With vdW-DF2, we obtain for CaZrTeO6 (P312) a calculated widest gap near the Fermi level of 2.892 eV and a calculated gap between filled and empty levels of 2.892 eV. With DD-PBE0, we obtain for a neutral Sc vacancy in YSc2In3N6 (P4/mmm) (supercell of 48 atoms) (remark: doubtful: the moment doesn't fit the electron count, so bands are partly filled on this k-mesh) a calculated widest gap near the Fermi level of 0.860 eV, a calculated gap between filled and empty levels of 0.000 eV, a net spin moment of the cell of 2 μB and a largest spin moment on one atom of 0.252 μB. Experiment gives NiTiO3 (R-3) an ordered moment of 2.3 μB (for Ni, neutron diffraction). With HSE06 hybrid DFT, we obtain for ilmenite NiTiO3 (R-3) (remark: not the ground state) a calculated widest gap near the Fermi level of 3.936 eV, a calculated gap between filled and empty levels of 3.936 eV and a largest spin moment on one atom of 1.733 μB. Calculations on B substituting for Ga (site 1 of 3) in Ga2Al2PAs3 (Cm) (25% B) with HSE06 hybrid DFT yield a calculated widest gap near the Fermi level of 1.804 eV and a calculated gap between filled and empty levels of 1.804 eV. Calculations on InGa2Al2P5 (I-4m2) with HSE06 hybrid DFT yield a calculated widest gap near the Fermi level of 2.094 eV and a calculated gap between filled and empty levels of 2.094 eV. In experiments on undoped Ba2OTe (P4/nmm), the optical gap is 3.0 eV (approximate value). Calculations on P substituting for O in Ba2OTe (P4/nmm) (1 in 8) with HSE06 hybrid DFT yield a calculated widest gap near the Fermi level of 1.349 eV, a calculated gap between filled and empty levels of 1.349 eV, a net spin moment of the cell of 1 μB and a largest spin moment on one atom of 0.311 μB. Experiment gives undoped MgTiO3 (R-3) a band gap of 3.7 eV (298 K). Calculations on substitutional Ca on the Mg site in geikielite (magnesium titanium trioxide) (R-3) (substitution level 1/14) with PBEsol0 yield a calculated widest gap near the Fermi level of 6.137 eV and a calculated gap between filled and empty levels of 6.137 eV. Calculations on CdSnPAs (P1) with revPBE0 yield a calculated widest gap near the Fermi level of 1.452 eV and a calculated gap between filled and empty levels of 1.452 eV. In experiments on undoped Tl3TaS4 (I-43m), the optical gap is 2.6 eV (optical transmittance edge). Calculations on substitutional Mo on the Ta site in Tl3TaS4 (I-43m) (substitution level 1/4) with r2SCAN meta-GGA yield a calculated widest gap near the Fermi level of 2.052 eV and a calculated gap between filled and empty levels of 0.000 eV. With HSE06+D3, we obtain for substitutional Ni on the Li site in LiH3NI (P21) (substitution level 1/12) a calculated widest gap near the Fermi level of 3.105 eV, a calculated gap between filled and empty levels of 3.105 eV, a net spin moment of the cell of 1 μB and a largest spin moment on one atom of 0.935 μB. As measured, undoped GaS (P63/mmc) has a band gap of 2.5 eV. With DD-RSH-CAM, we obtain for substitutional Si on the S site in β-gallium monosulfide (P63/mmc) (substitution level 1/16) (remark: doubtful) a calculated widest gap near the Fermi level of 1.135 eV. Calculations on a neutral Ba vacancy (next to 6 S) in Ba3OS2 (P-3m1) (supercell of 24 atoms) with PBEsol+D3(BJ) yield a calculated widest gap near the Fermi level of 2.128 eV and a calculated gap between filled and empty levels of 0.000 eV. Calculations on Cu6TaVTe8 (P-4m2) with PBEsol0 yield a calculated widest gap near the Fermi level of 2.065 eV and a calculated gap between filled and empty levels of 2.065 eV. Calculations on Pb6S5Te (P-3m1) with AM05 yield a calculated widest gap near the Fermi level of 0.441 eV and a calculated gap between filled and empty levels of 0.441 eV. Calculations on a neutral Al vacancy (site 3 of 3) in Al3PAs2 (C2) (supercell of 48 atoms) with HSE06 hybrid DFT yield a calculated widest gap near the Fermi level of 1.390 eV and a calculated gap between filled and empty levels of 0.000 eV. With HSE06 hybrid DFT, we obtain for S substituting for As in In3Al3P2As4 (C222) (6.25% S) a calculated widest gap near the Fermi level of 1.764 eV and a calculated gap between filled and empty levels of 0.000 eV. Calculations on Ge substituting for As (site 3 of 4) in In6GaAs7 (P1) (1 in 14) with HSE06 hybrid DFT yield a calculated widest gap near the Fermi level of 0.265 eV and a calculated gap between filled and empty levels of 0.000 eV. In the lab, undoped CuInS2 (I-42d) shows a band gap of 1.5 eV (optical absorption and thermoreflectance). With HSE06 hybrid DFT, we obtain for Ir substituting for Cu in chalcopyrite CuInS2 (I-42d) (1 in 8) (remark: doubtful: a hybrid seldom loses a moment, so this one has probably kept a false state from its start) a calculated widest gap near the Fermi level of 0.601 eV, a calculated gap between filled and empty levels of 0.000 eV, a net spin moment of the cell of 0.000 μB and a largest spin moment on one atom of 0.001 μB. With DFT-LDA, we obtain for Ba2AgSbO6 (I4/m) a calculated widest gap near the Fermi level of 0.798 eV and a calculated gap between filled and empty levels of 0.798 eV. With HSE06+D3(BJ), we obtain for substitutional Br on the Se site (site 1 of 5) in Sn3GeS3Se5 (Pm) (substitution level 1/10) a calculated widest gap near the Fermi level of 0.992 eV and a calculated gap between filled and empty levels of 0.000 eV. Calculations on neutral Ti on the Li site in LiTiNO (Pmmn) (supercell of 32 atoms) with HSE06 hybrid DFT yield a calculated widest gap near the Fermi level of 1.324 eV and a calculated gap between filled and empty levels of 0.000 eV. Calculations on S substituting for O (next to 3 Ca and 3 Sr) in SrCa2O3 (P-3m1) (1 in 12) with r2SCAN meta-GGA yield a calculated widest gap near the Fermi level of 3.596 eV and a calculated gap between filled and empty levels of 3.596 eV. Calculations on Bi6S11I (P1) (middle impurity pair) with HSE06+D3(BJ) yield a calculated widest gap near the Fermi level of 1.771 eV and a calculated gap between filled and empty levels of 1.771 eV. Calculations on neutral Te on the Se site (site 1 of 3) in W2Se3Te (P-6m2) (supercell of 36 atoms) with M11 yield a calculated widest gap near the Fermi level of 4.823 eV and a calculated gap between filled and empty levels of 4.823 eV.